Computed values

compound; space group; system; method; atomic volume [Å3/atom]; experiment
HfZr2Co9; R-3m; -1% biaxial strain in the (0001) plane; DFT (r2SCAN); 12.5; -
Ni2PdPt; No. 166; FM spin arrangement; DFT-PBEsol; 12.9; -
RhMnAsO; No. 59; parallel magnetic moments; GAM; 19.1; -
CdBa2As2; No. 72; -; DFT-PBEsol; 31.8; CdBa2As2 (Cmc21): volume 32.18 Å³/atom (150 K, diffraction)
Mg2TiO4; Imma; -1.6% biaxial strain in the (010) plane; rigid-ion Morse (force field); 10.7; -
In3Ni2; No. 164; uniaxial strain ε = -1.2% along [0001]; DFT-PBEsol; 17.2; unstrained In3Ni2 (P-3m1): volume 17.65 Å³/atom (diffraction)
CrAgRb2I6; No. 164; FM spin arrangement; DFT (LDA); 34.0; -
Hf7Pb2O16; No. 148; -; DFT (r2SCAN); 12.5; -
powellite (MoCaO4); -; -; hybrid DFT (HSE06); 13.1; volume 12.99 Å³/atom (298 K, diffraction)
GeH3Cl; No. 36; P = 1 GPa; r²SCAN+D3(BJ); 14.3; -
Mg4KSb3; No. 166; -; DFT-PBEsol; 30.0; -
L10 RhV; -; P = 6 GPa; AM05; 12.8; RhV (P4/mmm) at ambient pressure: volume 13.58 Å³/atom (diffraction)
Sr2CaCl6; Immm; -; rev-vdW-DF2; 26.9; -
Fe2PtAl3; P4/mmm; +1% uniaxial strain along [100]; DFT (r2SCAN); 12.3; -
HgPb5S6; No. 12; under biaxial strain of +1.6% in the (001) plane; hybrid DFT (HSE06); 26.1; -
Fe2MgO3; No. 12; -; DFT-PBEsol; 9.5; -
Al3Ag4MgCa2; No. 115; -; MACE-MPA-0 (machine-learned potential); 21.7; -
Al8Ta2W; No. 12; -; PET-MAD-S 1.6 (machine-learned potential); 15.4; -
AlW5Ti6; No. 71; uniaxial strain ε = +3% along [100]; DFT-PBEsol; 15.8; -
NaP3O8; No. 12; uniaxial strain ε = -1% along [001]; DFT (r2SCAN); 10.8; -
ZrTi2Pt3Si3; P3m1; +2% biaxial strain in the (0001) plane; DFT (r2SCAN); 18.0; -
AlRh3Gd2; No. 166; P = 7.5 GPa; rVV10+U; 17.7; -
Al2Rb2As2O; No. 12; -; hybrid DFT (HSE06); 24.4; -
HfGeSi2O8; No. 143; -; DFT (r2SCAN); 18.6; -